GGA-PBEsol predicts that HfSiGe (space group F222) has a lattice parameter along the a axis of 5.079 Å, a cell length b of 8.671 Å, a lattice parameter c of 8.966 Å, a ρ of 9.393 g/cm^3, a mean nearest-neighbor separation of 2.660 Å and a mean interatomic distance between hafnium and its 10 nearest neighbouring atoms of 2.825 Å.

PET-OMat-S (machine-learned potential) gives YScInN3 (space group C2/m) a formation energy per atom of -1.13 eV atom⁻¹.

GGA-PBE predicts that TaW2 (10-10) (space group P-3m1) (11.8 Å thick film) has an electronic density of states near the Fermi level (within about 0.2 eV) of 0.673 states/eV per atom.

GGA-PBEsol predicts that the (110) surface of ZrTiSi4 (space group F222) (4.3 Å film) (remark: doubtful: it includes the strain energy of another functional's geometry) has a surface energy per unit area of 2.02 J/m2.

r²SCAN gives SiSn (space group Imm2) a formation energy per atom of 0.21 eV atom⁻¹.

GGA-PBE predicts that InAlO3 (space group R3c) has an elastic constant C33 of 246.4 GPa and an elastic constant C44 of 85.13 GPa.

GGA-PBEsol gives vanadium at the zinc position in Cd2ZnSeTe2 (space group Imm2) (1 of 5 replaced) a lattice parameter along the a axis of 4.415 Å, a cell length b of 4.401 Å, a lattice parameter c of 18.59 Å, a mean dopant-site bond length (CN = 4) of 2.588 Å and an atomic volume change ΔΩ/Ω_0 of 0.281 %.

GGA-PBE predicts that PdNiGeSi (100) (space group Pmn21) (3.5 Å thick film) has an electronic density of states near the Fermi level (within about 0.2 eV) of 0.504 states/eV per atom.

DFT-LDA gives Sc5AlN6 (space group C2/m) (remark: doubtful: it includes the strain energy of another functional's geometry) a formation energy per atom of -2.21 eV atom⁻¹.

PET-OMAD-S (machine-learned potential) predicts that vacancy-ordered double perovskite cesium tin(IV) chloride has a formation energy per atom of -1.59 eV atom⁻¹.

GGA-PBEsol predicts that MgPbO2 (100) (space group P4/nmm) (8.0 Å thick film) has a surface energy per unit area of 0.75 J/m2.

GGA-PBEsol predicts that Si3Ge2Sn (space group P3m1) (remark: doubtful) has an elastic constant C44 of 41.09 GPa, a Voigt-Reuss-Hill Poisson ratio ν_VRH of 0.245, a theoretical Vickers hardness (H_v, empirical model) of 6.656 GPa, a polycrystalline longitudinal sound velocity of 5.609 km/s, an aggregate shear-wave velocity V_S of 3.258 km/s and a θ_D^el of 377.4 K.

GGA-PBEsol gives Al3As2Bi (space group I-4m2) a calculated band-gap energy of 0.55 eV.

GGA-PBE predicts that GaAlS3 (100) (space group C2/m) (22.7 Å thick film) has a conduction band minimum below the vacuum level of 4.65 eV.

GGA-PBEsol predicts that a neutral oxygen monovacancy (V_{O}) (next to 4 Cr) in a sheet of Cr3AlO4Cl4 (24-atom host supercell) (remark: doubtful) has an IP of 5.51 eV.

HSEsol gives a sheet of AlB3N4 a conduction band minimum below the vacuum level of 1.27 eV.

r²SCAN predicts that cadmium at the aluminum position (Cd_{Al}) in LiAlSi (space group P4/nmm) (12.5% Cd substitution) has an electronic density of states near the Fermi level (within about 0.4 eV) of 0.148 states/eV per atom.

Experiment gives GaSe (P63/mmc) a band gap of 2.3 eV (film, 3 layers, 77 K, scanning tunnelling spectroscopy). HSE06@PBE gives a sheet of β-gallium selenide (2L) a calculated band-gap energy of 2.26 eV.

GGA-PBE predicts that Fe2CoNi (space group P4/mmm) (remark: doubtful: the cell's symmetry or starting geometry may have kept it from a lower structure) has a net magnetic moment μ of 1.94 Bohr magnetons per atom.

PBE+D3(BJ) gives Na2Li2B2O5 (space group P1) (remark: doubtful: it includes the strain energy of another functional's geometry) a formation energy per atom of -2.23 eV atom⁻¹.

PBE+D3(BJ) gives phosphorus at the selenium position (P_{Se}) (site 1 of 3) in Hf2ZrSe6 (space group P-3m1) (1 of 24 replaced) (remark: doubtful) a total spin moment per cell of 0.297 μB and a highest spin moment of any atom of 0.021 μB.

r²SCAN predicts that the (100) surface of ZrSiS (space group P4/nmm) (7.0 Å film) has a mean nearest-neighbor separation of 2.522 Å, an extent of the slab's atomic coordinates along the surface normal of 5.799 Å and a smallest interatomic separation of 2.432 Å.

SevenNet-0 (machine-learned potential) predicts that Hf2Ti2NbC3N2 (space group Imm2) has an atomic volume of 11.2 Å³ per atom.

HSE03 predicts that CdZnS2 (11-20) (space group P3m1) (3.9 Å thick film) has a calculated smallest valence-to-conduction band gap at the same k-point of 3.551 eV.